First-principles data

W2PtSi3 (tungsten platinum silicide) [Cm, #8] / TPSS (remark: doubtful: it includes the strain energy of another functional's geometry) / formation energy -0.2 eV per atom
CdZnO2 [P3m1] / PET-OMAD-S (machine-learned potential) / elastic constant C44 20.51 GPa / Poisson's ratio (Hill average) 0.394 / longitudinal speed of sound in a polycrystal 4.907 km/s / transverse speed of sound in a polycrystal 2.054 km/s / elastic Debye temperature 288.0 K
cubic PbVO3 [Pm-3m], no spin / r2SCAN / density of states within about 0.4 eV of the Fermi level 0.383 states/eV per atom
cubic SrZrO3 [Pm-3m] / AM05 (remark: doubtful) / hole mass (harmonic mean over directions) 1.255 m_e
CaZn2Sb2 [P-3m1] / PBEsol / formation energy -0.4 eV per atom
Mg3CdO4 (magnesium cadmium oxide) [Pm-3m, #221], -1.5% biaxial strain in the (111) plane / AM05 (remark: doubtful) / hole mass (harmonic mean over directions) 0.714 m_e
TaNb3CN3 [Pmm2], -0.5% uniaxial strain along [001] / PBEsol / longest distance from N to its first shell of neighbours 2.266 Å / mean transverse strain 0.117 %
GeIrMoSi [Pmm2, #25] / PET-OMat-S (machine-learned potential) / lowest optical phonon at the zone centre (negative if imaginary) 39.98 cm⁻¹
CaCl2H2Na2 [P4/mmm, #123] / PBE+D3(BJ) / volume 23 Å³ per atom
orthorhombic BiNiO3 [Pnma, #62], +1% biaxial strain in the (001) plane / LDA / density of states within about 0.4 eV of the Fermi level 0.475 states/eV per atom / energy relative to the unstrained cell 1.346 meV/atom / mean in-plane stress, positive in tension 2.111 GPa
TaNb2C3 (tantalum niobium carbide) [P2/m, #10] / PET-OMat-S (machine-learned potential) (remark: without LO-TO splitting) / highest zone-center phonon 616 cm⁻¹
HfSnGe2O8 [Cmm2], +1.5% biaxial strain in the (001) plane / HSE06@PBE / theoretical smallest direct gap 3.436 eV
Pt-Fe compound Pt3Fe [P4/mmm, #123], +3.6% biaxial strain in the (001) plane / revPBE / magnetic moment 0.0 μB per atom; vs observed: unstrained Pt3Fe (disordered, Fm-3m): saturation moment per atom = 1 μB (disordered by plastic deformation, 24.9 at.% Fe)
Hf-Au compound Hf2Au [I4/mmm, #139], +0.75% biaxial strain in the (001) plane / PET-MAD-S 1.6 (machine-learned potential) / energy relative to the unstrained cell 0.430 meV/atom / mean in-plane stress, positive in tension 0.440 GPa
SnMoSe4 (tin molybdenum selenide) [P-6m2, #187], +0.75% biaxial strain in the (0001) plane / LDA / density of states within about 0.2 eV of the Fermi level 0.315 states/eV per atom
CrO3 [Ama2] / LDA / volume 13 Å³ per atom; vs observed: volume = 14.71 Å³/atom (diffraction)
C3Ge3Pb2 [P3m1, #156] / r2SCAN (remark: doubtful: it includes the strain energy of another functional's geometry) / formation energy 0.4 eV per atom
MnFePt2 [I-4m2], -0.5% uniaxial strain along [001] / LDA (VWN) / magnetic moment 0.1 μB per atom
Ge3N4 [I-43d, #220], +1.5% biaxial strain in the (111) plane, other dimensions held / PBEsol (remark: doubtful) / theoretical band gap 1.5 eV
MoSe2Te2W [P3m1, #156], +1.5% biaxial strain in the (0001) plane / HSE06@PBE / theoretical band gap 0.8 eV
Cd6SSe4Te [P3m1, #156] / PBE / bulk modulus 43 GPa
In2GaAlO6 [R3], +1.5% biaxial strain in the (11-20) plane / PBEsol / strain normal to the (11-20) plane -1.266 %
Tm-Sc compound TmSc [P-6m2, #187] / PBE / volume 28 Å³ per atom
Hf3S4Se2 [P-3m1, #164] / r2SCAN / electron effective mass 0.65 electron masses
AgCLiS3 [Cc, #9] / PBE+D3(BJ) / electron effective mass 2.00 electron masses
InAl5N6 (indium aluminum nitride) [P3m1, #156] / LDA / hole mass (harmonic mean over directions) 0.782 m_e
Pd2GeSi [Pmn21] / MACE-MPA-0 (machine-learned potential) / formation energy -0.5 eV per atom
rock-salt CaS [Fm-3m] / PBEsol / theoretical band gap 2.2 eV; vs observed: band gap = 4.4 eV
CaV4Ag3O12 (calcium vanadium silver oxide) [Im-3, #204] / PBE+U / magnetic moment 0.1 μB per atom
tetragonal GeO2, -3.6% uniaxial strain along [001] / PBE0@PBE / theoretical band gap 4.6 eV; vs observed: unstrained GeO2 (rutile, P42/mnm): band gap = 4.68 eV
CMoSi [I4mm, #107], +3% biaxial strain in the (001) plane / r2SCAN / lattice constant a 3.044 Å / lattice constant c 8.555 Å / density 5.699 g/cm³ / mean distance to the nearest neighbour 2.043 Å / shortest distance from Mo to its first shell of neighbours 2.174 Å / longest distance from Mo to its first shell of neighbours 2.174 Å
Li2CuSb (lithium copper antimonide) [F-43m, #216], +1% biaxial strain in the (001) plane / PET-MAD-S 1.6+D3(BJ) (machine-learned potential) / volume 15 Å³ per atom